Within PBE, hexagonal Sc2MoN2O2 (space group P-6m2) (under 2.5 GPa pressure) is found to have a theoretical band gap of 0.00 eV.
hexagonal boron nitride (space group P-6m2) ((0001) in-plane biaxial strain of -2.4%, no out-of-plane cell relaxation) was studied in LDA, where its energy relative to the unstrained cell equals 37.15 meV/atom and its mean in-plane stress, positive in tension equals -30.05 GPa.
A sheet of WMoS4 (uniaxial strain ε_xx = -1%, x ∥ shortest lattice vector) was studied in PBEsol, where its transverse strain in the plane equals 0.224 %.
Within CHGNet 0.3.0 (machine-learned potential), orthorhombic SnGeSi (space group Imm2) (remark: doubtful: it relaxed to a cell whose proportions differ from the given one's by over 8%) is found to have a volume of 26.4 Å³/atom.
Within MACE-MPA-0 (machine-learned potential), tetragonal barium iron tantalate (space group P4/mmm) (remark: not the ground state) is found to have a bulk modulus of 141 GPa.
Within PBE, Sr2CoWO6 (space group Fm-3m) (at 2 GPa) is found to have a density of states within about 0.2 eV of the Fermi level of 0.451 states/eV per atom, a spin polarisation near the Fermi level of -99.44 % and a largest spin moment on one atom of 2.602 μB. In experiments on Sr2CoWO6 (P21/c) at ambient pressure, the ordered moment is 2.35 μB (powder, for Co, 4 K, neutron diffraction).
orthorhombic CaCd2ZnO4 (space group Amm2) was studied in PBE0@PBE, where its theoretical band gap equals 2.64 eV.
orthorhombic ZrTaSi4 (space group F222) (ε_[001] = +2%, uniaxial) was studied in PBEsol, where its density of states within about 0.2 eV of the Fermi level equals 0.238 states/eV per atom, its energy relative to the unstrained cell equals 6.727 meV/atom and its uniaxial stress, positive in tension equals 7.090 GPa.
monoclinic BaY2Cr2O7 (space group C2/m) was studied in PBE+U, where its volume equals 12.8 Å³/atom.
trigonal AgSbCl4 (space group P3m1) was studied in LDA (remark: doubtful), where its hole mass (harmonic mean over directions) equals 1.685 m_e.
A sheet of GeTaVS6 (+1.5% uniaxial strain in its plane, at right angles to a shortest lattice vector) was studied in PBE, where its ionization energy equals 5.73 eV.
Within HSEsol, a sheet of MoSeTe (both in-plane lattice constants changed by +4.8%) (remark: doubtful) is found to have an ionization energy of 5.88 eV.
Within PW91, trigonal HfV5CN5 (space group P3m1) ((0001) biaxial strain, ε = -3.6%) is found to have a density of states within about 0.4 eV of the Fermi level of 0.534 states/eV per atom.
Within PBE, monoclinic ZrSi2N4 (space group Pm) (ε_[100] = -2%, uniaxial) is found to have an energy relative to the unstrained cell of 1.878 meV/atom and a uniaxial stress, positive in tension of -2.329 GPa.
Within PBEsol, Mg2Co3Pt3C2 (space group P-4m2) is found to have a density of 11.12 g/cm³, a mean distance to the nearest neighbour of 2.116 Å, a lattice constant a of 3.972 Å, a lattice constant c of 7.900 Å and a mean distance from the Pt site to its 2 nearest neighbours of 2.017 Å.
Within PBE, KYTi2O6 (space group Amm2) is found to have a volume of 12.1 Å³/atom.
Ca2LaRuO6 (space group R-3) was studied in MACE-MPA-0 (machine-learned potential) (remark: not the ground state), where its volume equals 14.3 Å³/atom.
monoclinic Si2GeN4 (space group P21/m) (ε_[010] = -2%, uniaxial) was studied in PBEsol, where its volume equals 10.9 Å³/atom.
orthorhombic Cs2AgAuI3Cl3 (space group Amm2) (Amm2-ordered, unlike-pair fraction 33%) was studied in PET-OMat-S+D3(BJ) (machine-learned potential), where its energy relative to the Fmm2 order equals -3.147 meV/atom.
Within PBEsol, K2CaC2O6 (space group R-3m) is found to have a volume of 13.7 Å³/atom. As measured, K2CaC2O6 (R-3m) has a volume of 13.80 Å³/atom (diffraction).
Within PBE, tetragonal Li2ZnOSe (space group P4/mmm) (+2.4% [100] uniaxial strain, lateral dimensions fixed) is found to have an energy relative to the unstrained cell of 2.430 meV/atom and a uniaxial stress, positive in tension of 2.665 GPa.
rhombohedral MgZn4S4Se (space group R3m) (ε_[1-100] = +1.5%, uniaxial) was studied in PBEsol, where its volume equals 21.1 Å³/atom.
tetragonal Fe5Co3Pd2 (space group P4/mmm) was studied in PET-OMat-S (machine-learned potential), where its elastic constant C44 equals 103.3 GPa, its Poisson's ratio (Hill average) equals 0.316, its longitudinal speed of sound in a polycrystal equals 5.418 km/s, its transverse speed of sound in a polycrystal equals 2.812 km/s and its elastic Debye temperature equals 404.3 K.
Within LDA, NaBi2NbO6 (space group P4mm) is found to have a hole mass (harmonic mean over directions) of 1.047 m_e.